First-principles data

Q: What does G0W0 from r²SCAN (with r²SCAN's spin-orbit coupling added) give for ZnC5PO3NH6Cl2 (P21/c)?
A: The computed least direct gap by G0W0 with spin-orbit coupling is 6.34 eV and the computed excess of the least direct gap over the band gap by G0W0 with spin-orbit coupling is 0.06 eV.

Task: estimate the r2SCAN result for Zr2Fe3Si (P63/mmc).
Answer: bulk modulus 146 GPa

In experiments on Tl4SiS4 (monoclinic), the density is 6.59 g/cm³ (calculated from lattice parameters, X-ray).
Task: estimate the r2SCAN result for Tl4SiS4 (Cc).
Answer: density 6.34 g/cm³, energy above competing phases -27 meV/atom and cohesive energy 3.40 eV/atom

As measured, CaCrF6 (R-3) has a volume of 14.54 Å³/atom (diffraction).
Task: estimate the HSE06 result for CaCrF6 (R-3).
Answer: volume 16.4 Å³ per atom

Task: estimate the r2SCAN result for RbMg4Sn3 (P4/mmm).
Answer: volume 28.5 Å³ per atom

Task: estimate the r²SCAN+rVV10 result for RuO4 (P-43n).
Answer: bulk modulus 17 GPa

Task: estimate the r2SCAN result for Ta4Fe4Si7(100) (I4/mmm).
Answer: surface energy 2.11 J/m²

Q: What does r2SCAN give for Ag2HgSiSeS3 (Pmn21)?
A: The shear modulus is 15 GPa and the Young's modulus is 42 GPa.

Q: What does HSE06 give for calcite-type indium orthoborate?
A: The computed least direct gap is 5.28 eV.

Q: What does r2SCAN give for fcc samarium metal (remark: 4f moments left out)?
A: The net moment is 0.00 μB per atom.

Q: What does r2SCAN give for Ti3SnO8 (P2)?
A: The volume is 10.7 Å³ per atom.

Q: What does r2SCAN give for Fe4Zn (Fmmm) (remark: the magnetic order is undecided)?
A: The largest atomic moment is 2.79 μB, the magnetisation is 2.04 T, the size of the spin polarisation at Fermi level is 41 % and the lead of parallel spins over the best other order is 3 meV per magnetic atom.

Task: estimate the r2SCAN result for cubic BaMoO3(110).
Answer: work function 3.72 eV

Task: estimate the r2SCAN result for the (11-20) surface of Co4ZnSi3 (R3).
Answer: surface energy 2.30 J/m²

Task: estimate the HSE06 result for Mn2Ti3O8 (C2/m).
Answer: computed band gap 3.18 eV

Q: What does r2SCAN give for the (110) surface of ZnRuO4 (Cmmm)?
A: The work function is 6.25 eV.

Experimentally, RuSbS (P21/c) has a density of 7.76 g/cm³ (arsenopyrite type, 298 K, X-ray density).
Q: What does r²SCAN+rVV10 give for arsenopyrite-type RuSbS?
A: The density is 7.70 g/cm³, the energy above competing phases is -36 meV/atom and the cohesive energy is 4.74 eV/atom.

Q: What does r2SCAN give for the (100) surface of CaCoSi2 (Cmcm) (no spin)?
A: The surface energy is 1.32 J/m².

Q: What does r²SCAN+rVV10 give for SmHfF7(001) (P21)?
A: The surface energy is 0.40 J/m².

Task: estimate the r²SCAN+rVV10 result for Li2PdGa (F-43m).
Answer: energy of formation -0.52 eV per atom

Task: estimate the r2SCAN result for CaZn (Cmcm).
Answer: bulk modulus 35 GPa

Task: estimate the r²SCAN+U result for In2V2O7 (Fd-3m).
Answer: bulk modulus 216 GPa

Q: What does r2SCAN give for RbBSe3 (P21/c)?
A: The density is 4.00 g/cm³, the energy above competing phases is -1 meV/atom and the cohesive energy is 3.57 eV/atom.

Q: What does anisotropic Eliashberg theory in r²SCAN give for ZrTaN (P4/nmm)?
A: The superconducting temperature by anisotropic Eliashberg theory in r2SCAN is 4.7 K.

Task: estimate the r²SCAN+rVV10 result for CuIn2AsS2 (I-4m2).
Answer: volume 23.2 Å³ per atom

Q: What does r2SCAN give for LiAlSi(110) (F-43m)?
A: The surface energy is 0.93 J/m².

Q: What does r2SCAN give for Li3CaGa2(001) (C2/m)?
A: The work function is 3.03 eV.

Q: What does G0W0 from HSE06 with spin-orbit coupling give for Ga4GeSb2Te (I-42m)?
A: The inversion energy by G0W0 (negative if inverted) is 0.91 eV and the margin of the class by G0W0 is 0.91 eV.

Q: What does r²SCAN+rVV10 give for SrY2Te4(111) (P2/m)?
A: The surface energy is 0.44 J/m².

Q: What does r2SCAN give for Ti3NbAl2 (P-3m1)?
A: The shear modulus is 68 GPa and the Young's modulus is 175 GPa.

Q: What does PBEsol give for PbSc3N2(10-12) (P63/mmc)?
A: The work function is 3.15 eV.

Q: What does r²SCAN+rVV10 give for Ca4Sb2Te (I-42d)?
A: The shear modulus is 27 GPa and the Young's modulus is 66 GPa.